First-principles data

Task: estimate the PBEsol result for Ni₂SbBr (P-6m2).
Answer: formation energy -0.1 eV/atom

Q: What does GFN1-xTB (tight binding) give for ordered Si₀.₅Ge₀.₅ (I-4m2)?
A: The density of states within about 0.2 eV of the Fermi level is 0.445 states/eV per atom and the mean Fermi velocity is 10.12 10⁵ m/s.

Task: estimate the vdW-DF-cx result for rock salt sodium fluoride (+1% uniaxial strain along [110]) (remark: without LO-TO splitting).
Answer: highest zone-center phonon 242 cm-1
Measurements on unstrained NaF (Fm-3m) find a highest zone-centre phonon of 250.5 cm⁻¹.

Q: What does SevenNet-l3i5 (machine-learned potential) give for PbTiO₂S (P4mm)?
A: The formation energy is -1.8 eV/atom.

Task: estimate the SCAN result for K2ZrWO6 (P4/mmm) (-2.4% biaxial strain in the (100) plane).
Answer: density of states within about 0.2 eV of the Fermi level 0.099 states/eV per atom

Task: estimate the r²SCAN+rVV10 result for TaRuP₂ (Pmm2).
Answer: formation energy -0.7 eV/atom

Q: What does PBEsol give for TeGeO₄ (Cmmm)?
A: The hole mass (harmonic mean over directions) is 0.552 m_e, the shear modulus (Hill average) is 76.59 GPa and the Young's modulus (Hill average) is 202.1 GPa.

Q: What does PBEsol give for NbMoO₅ (Amm2) (+2% biaxial strain in the (010) plane)?
A: The longest distance from O to its first shell of neighbours is 2.077 Å and the strain normal to the (010) plane is -1.230 %.